{"formula": "AgCu2Sn", "sg": "Pm", "case": "ε_[001] = +3.6%, uniaxial", "xc": "DFT-PBE", "volume [A^3/atom]": 16.5}
{"formula": "In6P5N", "sg": "P31m", "xc": "DFT-PBEsol", "volume [A^3/atom]": 23.4}
{"formula": "Al3Fe", "sg": "Pm-3m", "xc": "MEAM (force field)", "volume [A^3/atom]": 14.6}
{"formula": "HfWN2", "sg": "P-6", "xc": "DFT-r2SCAN", "volume [A^3/atom]": 11.5}
{"formula": "fluorite-type BaBr2", "sg": "Fm-3m", "measured": "BaBr2 (Pnma): volume 33.90 Å³/atom (diffraction)", "xc": "DFT-PBEsol", "volume [A^3/atom]": 36.5}
{"formula": "hcp Cu", "sg": "P63/mmc", "case": "-1.2% biaxial strain in the (11-20) plane", "measured": "unstrained Cu (Fm-3m): volume 11.58 Å³/atom (diffraction)", "xc": "ADP (force field)", "volume [A^3/atom]": 11.6}
{"formula": "wurtzite AlSb", "measured": "AlSb (F-43m): volume 28.86 Å³/atom (diffraction)", "xc": "CHGNet 0.3.0 (machine-learned potential)", "volume [A^3/atom]": 30.0}
{"formula": "CsCu2I3", "sg": "Cmcm", "measured": "volume 35.30 Å³/atom (diffraction)", "xc": "DFT-PBEsol", "volume [A^3/atom]": 34.7}